Calculated properties

- SnGeSiN₄ (Cm), neutral Ge monovacancy (6-fold site), cell size N_atoms = 28: LDA (remark: doubtful: the moment doesn't fit the electron count, so bands are partly filled on this k-mesh) net spin magnetization integrated over the cell 3.816 Bohr magnetons, maximum spin magnetic moment on a single atom 0.210 Bohr magnetons
- PtNiSi₂ (100) (Pmn2₁), film thickness 5.3 Å: RPBE workfunction 4.57 eV
- nonacobalt octasulfide (Co₉S₈) (I4/mmm), O substituting for S (5-fold site), substituted fraction x = 1/16: LDA D(E) averaged from about 0.4 eV below to about 0.4 eV above EF 0.459 states/eV per atom
- Zn₄Te₂SeS (P4̄2m): MACE-MPA-0 (machine-learned potential) E_form -0.59 eV/atom
- TiTe2 (Fd-3m), (001) surface, 5.4 Å film: PBE workfunction 4.75 eV; vs experiment: TiTe2 (1T-CdI2 type, P-3m1): work function 5.5 eV ((001) face, very-low-energy electron diffraction)
- calcium digermanide (CaGe₂) (P6₃mc), (112̄0) surface, film thickness 6.0 Å: PBEsol theoretical band-gap energy 0.00 eV
- WMo, (001) thin film, approx. thickness: 10 Å, orientation: {211} (parent cubic basis), substitution: V for outermost W: PBE D(E) averaged from about 0.2 eV below to about 0.2 eV above EF 0.890 states/eV per atom
- Ta₂NbGe₆ (001) (C222), film thickness 6.8 Å: PBE workfunction 4.35 eV